Calculated properties

crystal	symmetry	case	method	remark	result	experiment
Heusler MnNi2Sb	-	uniaxially strained by +1% along [001]	GGA-PBEsol	-	volume per atom 13.3 A^3/atom	unstrained MnNi2Sb (Fm-3m): volume = 13.50 Å³/atom (diffraction)
quadruple perovskite Cu3O12V4Y	-	-	GGA-PBEsol	-	near-Fermi-level density of states (DOS, window half-width ≈ 0.4 eV) 0.385 states/eV per atom; spin polarisation in the vicinity of the Fermi level 15.11 %; maximum site-projected spin moment 0.187 Bohr magnetons	-
Hf2KLaO6	Amm2	-	GGA-PBEsol	-	calculated Eg 3.48 eV	-
Cd2Mg3Te6Zn	P3m1	-	HSE	-	volume per atom 33.5 A^3/atom	-
InTa7	Cmmm	at p = 9 GPa	HSE	-	near-Fermi-level density of states (DOS, window half-width ≈ 0.2 eV) 0.561 states/eV per atom	-
Co3AsO8	R-3m	-	PET-OMat-S (machine-learned potential)	-	lowest zone-centre optic mode frequency (negative when imaginary) 177.2 cm-1	-
La2Ru3CoAl4	P-4m2	-	GGA-PBEsol	-	formation energy per atom -0.37 eV per atom	-
Fe2Pd5Pt2	C2/m	FM spin arrangement	GGA-PBEsol	-	a-axis lattice constant 8.629 Å; lattice parameter b 3.783 Å; c-axis length 8.187 Å; ρ_calc 13.51 g/cc; mean NN distance 2.667 Å; β angle of the conventional unit cell 108.0 degrees	-
GaIn5P5Sb	Pmm2	-	HSE	doubtful: it includes the strain energy of another functional's geometry	formation energy per atom -0.29 eV per atom	-
CoCu4Pt5	P4/mmm	-	PET-OMat-S (machine-learned potential)	-	stiffness matrix element C44 85.83 GPa; Voigt-Reuss-Hill Poisson ratio ν_VRH 0.338; longitudinal wave velocity of the polycrystalline aggregate 4.218 km s⁻¹; isotropic aggregate VS 2.088 km s⁻¹; Debye characteristic temperature from elastic data 291.2 K	-
ordered GaSe0.75S0.25	P63mc	uniaxially strained by -2.4% along [1-100]	HSE06+D3(BJ)	-	calculated lowest direct bandgap 2.209 eV	-
CoPt3	P4/nmm	-	EAM (force field)	without LO-TO splitting	highest-frequency Γ mode without LO–TO splitting 269 cm-1	-
Ca2F2Te	P-3m1	(11-20) biaxial strain, ε = -1%	HSE	-	calculated lowest direct bandgap 2.466 eV; strain energy per atom 1.281 meV per atom; ⟨σ∥⟩ (tension positive) -0.986 GPa	-
CaO8SrY4	Amm2	-	r²SCAN	-	volume per atom 14.5 A^3/atom	-
Au4In	Imma	fixed Pt4In cell	GGA-PBEsol	doubtful	near-Fermi-level density of states (DOS, window half-width ≈ 0.2 eV) 0.301 states/eV per atom	-
Co2Lu4NiZn	R-3m	-	SevenNet-l3i5 (machine-learned potential)	-	compression modulus 97 GPa	-
Pb5Se6Zn	C2/m	-	GGA-PBEsol	-	volume per atom 26.7 A^3/atom	-
AsSn2Ta6	P-62m	-	GGA-PBEsol	-	stiffness matrix element C33 269.8 GPa; stiffness matrix element C44 71.70 GPa; Voigt-Reuss-Hill Poisson ratio ν_VRH 0.338; longitudinal wave velocity of the polycrystalline aggregate 4.377 km s⁻¹; isotropic aggregate VS 2.167 km s⁻¹; Debye characteristic temperature from elastic data 276.3 K	-
CH6BF4N3	R3m	at p = 3 GPa	rVV10	-	lowest zone-centre optic mode frequency (negative when imaginary) 42.99 cm-1	-
Cl3FeRb	Pm-3m	-	GGA-PBEsol	-	formation energy per atom -1.23 eV per atom	-
AsKSn	P63mc	-	rSCAN	-	directionally averaged hole effective mass (harmonic mean) 0.354 m₀	-
4H-Ge	P63/mmc	+4.5% shear strain between [0001] and [11-20]	GFN1-xTB (tight binding)	-	lowest zone-centre optic mode frequency (negative when imaginary) 41.56 cm-1	-
CaOSe2Si	P212121	-	r²SCAN	-	volume per atom 22.1 A^3/atom	-
CuO6Pb2W	Fm-3m	fixed Pb2MnWO6 cell	GGA-PBEsol	-	near-Fermi-level density of states (DOS, window half-width ≈ 0.2 eV) 0.203 states/eV per atom; spin polarisation in the vicinity of the Fermi level -94.42 %; maximum site-projected spin moment 0.639 Bohr magnetons	-
C10H10F6ClN2P	C2/m	-	r²SCAN+D3(BJ)	doubtful	directionally averaged hole effective mass (harmonic mean) 6.406 m₀	-
Nb11Mo	Cmmm	-	PET-OMat-S (machine-learned potential)	without LO-TO splitting	highest-frequency Γ mode without LO–TO splitting 227 cm-1	-
Ru5CoNi2	I4/mmm	-	SCAN	-	net magnetization 0.26 μB/atom	-
CuInNi2	Pmmn	-	PET-OMat-S (machine-learned potential)	-	formation energy per atom -0.07 eV per atom	-
Ba2TaTiO6	P4/mmm	-	GGA-PBEsol	-	stiffness matrix element C33 327.1 GPa; stiffness matrix element C44 102.7 GPa; Voigt-Reuss-Hill Poisson ratio ν_VRH 0.249; longitudinal wave velocity of the polycrystalline aggregate 6.582 km s⁻¹; isotropic aggregate VS 3.807 km s⁻¹; Debye characteristic temperature from elastic data 534.2 K	-
GeHfO6Zr	P3m1	-	MACE-MPA-0 (machine-learned potential)	-	volume per atom 10.5 A^3/atom	-
ordered GaTe0.5S0.5	P4/mmm	-	r²SCAN	-	volume per atom 21.7 A^3/atom	-
Ge2W	I4/mmm	(001) biaxial strain, ε = +3.6%	LAK	-	near-Fermi-level density of states (DOS, window half-width ≈ 0.2 eV) 0.148 states/eV per atom; strain energy per atom 47.82 meV per atom; ⟨σ∥⟩ (tension positive) 12.89 GPa	-